DFT results

When Ge$_{2}$SnSiO$_{8}$ [P1] (-2.25% equibiaxial strain in (001), other strain components zero) is calculated with HSE06@PBE, the calculated min. direct gap is 5.226 eV.
In experiments on BaSrTi2O6 (alloy, Pm-3m), the smallest direct gap is 3.96 eV (film, optical transmittance). When BST50 [Fm$\bar{3}$m] is calculated with PBE, the calculated min. direct gap is 1.819 eV.
We ran GW (G0W0 from PBE) on KBiSn2O6 [Amm2] (at 8 GPa) and found that its calculated min. direct gap is 4.490 eV.
When InGa$_{4}$AlN$_{6}$ [Cm] (+1% biaxial strain parallel to (010)) is calculated with HSE06@PBE, the calculated min. direct gap is 2.614 eV.
As measured, unstrained Cd0.5Zn0.5Se (alloy, F-43m) has a band gap of 2.1 eV (experimental value quoted from Adachi's 2009 compilation). We ran GLLB-SC on ordered Cd$_{0.5}$Zn$_{0.5}$Se [P3m1] (in the unit cell of CdZnS$_{2}$) and found that its calculated min. direct gap is 1.917 eV.
When CdZn7S6Te2 [P3m1] is calculated with HSE06@PBE, the calculated min. direct gap is 0.967 eV.
Experiment gives MgTe (β, wurtzite, P63mc) at ambient pressure a band gap of 3.49 eV (direct). We ran GW (G0W0 from LDA) on wurtzite MgTe [P63mc] (at 1.5 GPa) and found that its calculated min. direct gap is 3.614 eV.
We ran B3LYP on CrO6RbV [Imma] (at 6 GPa) and found that its calculated min. direct gap is 2.278 eV.
We ran HSE06@PBE on InNbO$_{2}$S$_{2}$ [P2$_{1}$] (-0.8% biaxial strain parallel to (001)) and found that its calculated min. direct gap is 2.945 eV.
We ran AM05 on Mg$_{2}$GeZnO$_{4}$ [R3m] and found that its calculated min. direct gap is 2.059 eV.
We ran HSE06@PBE on strontianite (SrCO3) [Pnma] and found that its calculated min. direct gap is 6.541 eV.
We ran PBEsol on SnSi$_{2}$C$_{3}$ [P3m1] and found that its calculated min. direct gap is 1.644 eV.
We ran PBEsol on Hf$_{2}$GeSiO$_{8}$ [I$\bar{4}$] and found that its calculated min. direct gap is 4.653 eV.
We ran PBE0@PBE on Cd$_{2}$Mg$_{6}$S$_{5}$Se$_{3}$ [P3m1] and found that its calculated min. direct gap is 3.020 eV.
We ran LDA on Al5GaN6 [P31m] (-4.5% uniaxial strain along [0001]) and found that its calculated min. direct gap is 3.679 eV.
We ran HSE06+D3(BJ) on cubic cesium lead fluoride and found that its calculated min. direct gap is 4.028 eV.
We ran PBE on yellow-phase cesium lead iodide and found that its calculated min. direct gap is 2.509 eV.
We ran HSE06@PBE on ordered Mg$_{0.75}$Zn$_{0.25}$O [Cmmm] (under uniaxial strain of +1% in the [100] direction) and found that its calculated min. direct gap is 5.003 eV.
In the lab, SnO2 (P42/mnm) at ambient pressure shows a band gap of 3.5 eV (approximate). We ran PBEsol0 on tin dioxide [P3$_{1}$21] (under an applied pressure of 5 GPa) and found that its calculated min. direct gap is 3.583 eV.
We ran HSE06@PBE on BaFI [F$\bar{4}$3m] (under an applied pressure of 4 GPa) and found that its calculated min. direct gap is 6.494 eV.
When beta-germanium nitride (+1.5% biaxial strain parallel to (0001)) is calculated with GLLB-SC, the calculated min. direct gap is 2.953 eV.
We ran HSE06@PBE on cubic KBH4 [F-43m] (+1% uniaxial strain along [110]) and found that its calculated min. direct gap is 7.676 eV.
When ScInGaN$_{3}$ [P3m1] (under uniaxial strain of +2.25% in the [1$\bar{1}$00] direction) is calculated with MS2, the calculated min. direct gap is 0.777 eV.
We ran PBEsol0 on Al$_{3}$PAs$_{2}$ [Imm2] (under uniaxial strain of +2% in the [100] direction) and found that its calculated min. direct gap is 3.057 eV.
Experiment gives YTaO4 (C2/c) at ambient pressure an optical gap of 5.0 eV (single crystal, absorption edge from Tauc plots of polarized transmittance). We ran HSE06@PBE on yttrium tantalate [P$\bar{4}$m2] (under an applied pressure of 3 GPa) and found that its calculated min. direct gap is 4.793 eV.
When KLiH2Te2 [Pm] (+0.8% uniaxial strain along [001]) is calculated with PBE, the calculated min. direct gap is 2.314 eV.
When cubic CsO$_{4}$Cl (+2.4% equibiaxial strain in (001), other strain components zero) is calculated with PW91, the calculated min. direct gap is 5.096 eV.
As measured, InN (P63mc) has a band gap of 0.7 eV (photoluminescence). We ran HSE03 on indium nitride and found that its calculated min. direct gap is 0.505 eV.
When HgAlGaS$_{4}$ [P2] (shear strain of +1.5% between the [010] and [100] directions) is calculated with PBE, the calculated min. direct gap is 2.013 eV.
We ran PBE on a sheet of MoSTe and found that its calculated min. direct gap is 1.395 eV.
When a sheet of GeBi2Se2Te2 is calculated with HSE06, the calculated min. direct gap is 1.315 eV.
When cadmium cobaltite [Pmmn] is calculated with LDA, the calculated min. direct gap is 0.214 eV.